Task: estimate the MACE-MPA-0 (machine-learned potential) result for GaAl<sub>2</sub>AsSb<sub>2</sub> (Cm, no. 8).
Answer: shear modulus (Hill average) 27.17 GPa, Young's modulus (Hill average) 69.88 GPa, Poisson's ratio (Hill average) 0.286, Vickers hardness (empirical estimate) 4.102 GPa, longitudinal speed of sound in a polycrystal 4.514 km/s and transverse speed of sound in a polycrystal 2.471 km/s

Task: estimate the PET-OMAD-S (machine-learned potential) result for CdHgSTe (R3m).
Answer: shear modulus (Hill average) 12.69 GPa, Young's modulus (Hill average) 34.86 GPa, elastic constant C11 67.60 GPa, elastic constant C12 34.99 GPa, elastic constant C13 31.81 GPa and elastic constant C33 81.25 GPa

Task: estimate the SevenNet-l3i5 (machine-learned potential) result for ZnBi<sub>2</sub>O<sub>6</sub> (P4<sub>2</sub>/mnm, no. 136).
Answer: shear modulus (Hill average) 46.65 GPa, Young's modulus (Hill average) 123.0 GPa, elastic constant C11 130.8 GPa, elastic constant C12 95.64 GPa, elastic constant C13 87.13 GPa and elastic constant C33 238.7 GPa

Task: estimate the MACE-MPA-0 (machine-learned potential) result for Ge<sub>2</sub>CO<sub>6</sub> (C2, no. 5).
Answer: shear modulus (Hill average) 39.50 GPa, Young's modulus (Hill average) 100.6 GPa, Poisson's ratio (Hill average) 0.274, longitudinal speed of sound in a polycrystal 5.644 km/s, transverse speed of sound in a polycrystal 3.150 km/s and elastic Debye temperature 459.4 K

Q: What does SevenNet-l3i5 (machine-learned potential) give for Sr<sub>2</sub>ScNbO<sub>6</sub> (P4/mmm, no. 123)?
A: The shear modulus (Hill average) is 78.51 GPa, the Young's modulus (Hill average) is 199.7 GPa, the elastic constant C11 is 302.6 GPa, the elastic constant C12 is 77.72 GPa, the elastic constant C13 is 71.35 GPa and the elastic constant C33 is 267.5 GPa.

Q: What does MACE-MPA-0 (machine-learned potential) give for CdHgZn2S4 (P3m1)?
A: The shear modulus (Hill average) is 21.26 GPa, the Young's modulus (Hill average) is 56.67 GPa, the elastic constant C11 is 83.14 GPa, the elastic constant C12 is 43.84 GPa, the elastic constant C13 is 35.94 GPa and the elastic constant C33 is 112.2 GPa.

Task: estimate the ADP (force field) result for Ni (starting from orthorhombic Fmmm).
Answer: shear modulus (Hill average) 85.37 GPa, Young's modulus (Hill average) 221.3 GPa, elastic constant C11 242.1 GPa, elastic constant C12 150.7 GPa, elastic constant C44 129.5 GPa and energy relative to the fcc structure 0.00 meV/atom
Measurements on it find a shear modulus of 76 GPa (fcc), a Young's modulus of 215 GPa (fcc), a C11 of 246.5 GPa (cubic, single crystal, 298 K), a C12 of 147 GPa (cubic, single crystal, 298 K) and a C44 of 118.5 GPa (298 K).

Q: What does EAM (force field) give for Fe3CoPt2 (P3m1)?
A: The shear modulus (Hill average) is 44.98 GPa, the Young's modulus (Hill average) is 124.2 GPa, the elastic constant C11 is 238.0 GPa, the elastic constant C12 is 172.7 GPa, the elastic constant C13 is 120.0 GPa and the elastic constant C33 is 261.5 GPa.

Task: estimate the SevenNet-l3i5 (machine-learned potential) result for LiAlS<sub>2</sub> (P3m1, no. 156).
Answer: shear modulus (Hill average) 9.11 GPa, Young's modulus (Hill average) 24.11 GPa, elastic constant C11 47.69 GPa, elastic constant C12 27.78 GPa, elastic constant C13 11.52 GPa and elastic constant C33 25.57 GPa

Q: What does WC give for RbAlO<sub>2</sub> (Fd-3m, no. 227) (with the lattice vectors of CsAlO<sub>2</sub>)?
A: The shear modulus (Hill average) is 40.13 GPa, the Young's modulus (Hill average) is 104.1 GPa, the elastic constant C11 is 108.0 GPa, the elastic constant C12 is 74.02 GPa and the elastic constant C44 is 70.42 GPa.

Q: What does PET-OMat-S (machine-learned potential) give for TaHf<sub>2</sub>C<sub>2</sub>Si (P3m1, no. 156)?
A: The shear modulus (Hill average) is 122.0 GPa, the Young's modulus (Hill average) is 304.2 GPa, the elastic constant C11 is 338.6 GPa, the elastic constant C12 is 109.8 GPa, the elastic constant C13 is 139.7 GPa and the elastic constant C33 is 348.9 GPa.

Q: What does MACE-MPA-0+D3(BJ) (machine-learned potential) give for B<sub>3</sub>N<sub>2</sub>P (Cm, no. 8) (remark: doubtful: it relaxed to a cell whose proportions differ from the given one's by over 8%)?
A: The shear modulus (Hill average) is 126.2 GPa, the Young's modulus (Hill average) is 320.2 GPa, the Poisson's ratio (Hill average) is 0.269, the Vickers hardness (empirical estimate) is 19.05 GPa, the longitudinal speed of sound in a polycrystal is 10.88 km/s and the transverse speed of sound in a polycrystal is 6.120 km/s.

Q: What does PET-OMat-S (machine-learned potential) give for Al<sub>3</sub>Ga<sub>2</sub>P<sub>3</sub>As<sub>2</sub> (R3m, no. 160)?
A: The shear modulus (Hill average) is 44.23 GPa, the Young's modulus (Hill average) is 110.3 GPa, the elastic constant C11 is 139.2 GPa, the elastic constant C12 is 43.49 GPa, the elastic constant C13 is 34.45 GPa and the elastic constant C33 is 150.1 GPa.

Task: estimate the DFT-PBE result for CuPt-ordered GaAlAs<sub>2</sub>.
Answer: shear modulus (Hill average) 40.14 GPa, Young's modulus (Hill average) 99.63 GPa, Poisson's ratio (Hill average) 0.241, Vickers hardness (empirical estimate) 6.062 GPa and longitudinal speed of sound in a polycrystal 5.215 km/s

Task: estimate the PET-MAD-S 1.6 (machine-learned potential) result for Rb<sub>4</sub>GaNbF<sub>12</sub> (P-3m1, no. 164).
Answer: shear modulus (Hill average) 11.12 GPa, Young's modulus (Hill average) 28.21 GPa, elastic constant C11 49.83 GPa, elastic constant C12 17.71 GPa, elastic constant C13 9.53 GPa and elastic constant C33 24.46 GPa

Q: What does MACE-MPA-0 (machine-learned potential) give for Si?
A: The shear modulus (Hill average) is 49.17 GPa, the Young's modulus (Hill average) is 124.0 GPa, the elastic constant C11 is 127.3 GPa, the elastic constant C12 is 65.86 GPa, the elastic constant C44 is 67.37 GPa and the Poisson's ratio (Hill average) is 0.261.
As measured, Si (Fd-3m) has a shear modulus of 66.5 GPa, a Young's modulus of 160 GPa (298 K), a C11 of 166 GPa (diamond, single crystal, pure), a C12 of 63.9 GPa (diamond, 300 K), a C44 of 79.62 GPa (single crystal, 300 K) and a Poisson's ratio of 0.27 (single crystal, in (100) plane).